Simulation summary

Q: What does r2SCAN+rVV10 give for As1 Cl1 Te1 (#216)?
A: The net spin moment is 0.00 μB/atom.

Q: What does vdW-DF3-opt2 give for Ge2Sb2Te5 (R-3m)?
A: The volume is 30.7 A^3/atom.

Task: estimate the r2SCAN result for Al1 Fe1 Ga1 N4 Sc1 (#156).
Answer: maximum local magnetic moment 3.27 μ_B and ferromagnetic stabilization energy relative to the lowest competing magnetic order -545 meV per magnetic atom

Task: estimate the r2SCAN+U result for Cu3 O12 Os4 (#10).
Answer: computed band gap 0.00 eV

Q: What does r2SCAN give for Mo1 O1 Ta1 (#4)?
A: The volume is 13.9 A^3/atom.

Q: What does r2SCAN+U+rVV10 give for O4 S1 Ti1 (#1)?
A: The computed min. direct gap is 0.88 eV.

Task: estimate the r2SCAN result for the (210) surface of W4Al (I4/m).
Answer: surface energy σ 3.20 J m⁻²

Task: estimate the r2SCAN result for Hf3 Mg1 Mo1 (#12).
Answer: mass density 10.47 g/cc, formation energy ΔEcp relative to the most competing phases 47 meV per atom, cohesive energy (E_coh) 5.29 eV per atom and total DOS at the Fermi energy 0.79 per eV per atom

Task: estimate the r2SCAN+rVV10 result for Cu6 In1 P3 (#25).
Answer: enthalpy of formation -0.07 eV per atom

Task: estimate the r2SCAN+U+rVV10 result for Ca1 Cu1 O2 (#65).
Answer: shear modulus G 48 GPa and E 128 GPa

Task: estimate the r2SCANh result for Cu1 Nb1 O3 (#161).
Answer: computed band gap 1.64 eV
In the lab, Cu1 Nb1 O3 (C2/m) shows a band gap of 2.0 eV.

Q: What does r2SCAN+rVV10 give for the (101̄) face of Ni2 Te3 Zr1 (#11)?
A: The surface energy σ is 0.20 J m⁻².

Task: estimate the r2SCAN+rVV10 result for NbCo2As3 (P-6m2) (no spin).
Answer: mass density 8.17 g/cc, cohesive energy (E_coh) 4.72 eV per atom and total DOS at the Fermi energy 0.431 per eV per atom

Task: estimate the r2SCAN+rVV10 result for Co1 Ga1 S5 Ta1 (#156) (remark: the magnetic order is undecided).
Answer: maximum local magnetic moment 0.32 μ_B, μ_0M_s 0.05 T, magnitude of the spin polarisation of the Fermi-level density of states 63 % and ferromagnetic stabilization energy relative to the lowest competing magnetic order 0.0 meV per magnetic atom

Q: What does r2SCAN give for Ta3In (Pm-3n)?
A: The mass density is 14.68 g/cc, the cohesive energy (E_coh) is 6.49 eV per atom and the total DOS at the Fermi energy is 1.596 per eV per atom.

Task: estimate the r2SCAN+rVV10 result for Cd1 Pb1 Pd2 (#225).
Answer: net spin moment 0.00 μB/atom